Calculated properties

When Mn2CoGe (space group F-43m, cubic) is calculated with DFT-LDA, the electronic density of states near the Fermi level (within about 0.2 eV) is 0.878 states/eV per atom, the average Fermi velocity is 1.273 10⁵ m/s, the spin polarization near the Fermi level is 89.12 % and the maximum local spin moment is 2.407 μ_B. When MgAl2S4 (space group R-3m) is calculated with RPA@r2SCAN, the enthalpy of formation is -1.55 eV atom⁻¹. When Ti2TaSn (space group Fm-3m, cubic) is calculated with rev-vdW-DF2 (remark: doubtful: it includes the strain energy of another functional's geometry), the enthalpy of formation is -0.11 eV atom⁻¹. We ran HSE06 hybrid DFT on AgCuZnSiTe2Se2 (space group P1, triclinic) and found that its calculated Eg is 1.64 eV. When Sc2S2Te (space group Immm) (+1.5% biaxial strain in the (100) plane) is calculated with PET-OMAD-S (machine-learned potential), the strain-induced change in total energy is 3.798 meV atom⁻¹ and the mean in-plane stress σ∥ (positive = tensile) is 1.637 GPa. When wurtzite indium(III) phosphide (space group P63mc, hexagonal) (+4.5% shear, axes [11-20] and [0001]) is calculated with GFN1-xTB (tight binding), the wavenumber of the lowest-lying optical phonon at the Brillouin zone centre (negative if imaginary) is 46.03 cm⁻¹. We ran r2SCAN meta-GGA on In4NPAs2 (space group P3m1, trigonal) (biaxially strained by -1.5% in the (10-10) plane) (remark: without LO-TO splitting) and found that its highest-frequency Γ mode without LO–TO splitting is 512 cm⁻¹. When PtCu (space group P4/nmm, tetragonal) is calculated with r2SCAN meta-GGA, the V/N is 13.4 Å^3/atom. We ran BEEF-vdW on bcc tantalum metal (uniaxial [001] strain of +1%) and found that its V/N is 18.4 Å^3/atom. In the lab, unstrained Ta (Im-3m) shows a volume of 18.01 Å³/atom (diffraction). We ran DFT-LDA on W2MnSe4Te2 (space group P3m1) (remark: not the ground state; doubtful) and found that its V/N is 21.4 Å^3/atom. We ran DFT (PBEsol) on W3MoRu2 (space group Cmmm, orthorhombic) and found that its wavenumber of the lowest-lying optical phonon at the Brillouin zone centre (negative if imaginary) is -56.27 cm⁻¹. When Co2NiSn4 (space group R-3m, rhombohedral) is calculated with r2SCAN meta-GGA, the enthalpy of formation is 0.03 eV atom⁻¹.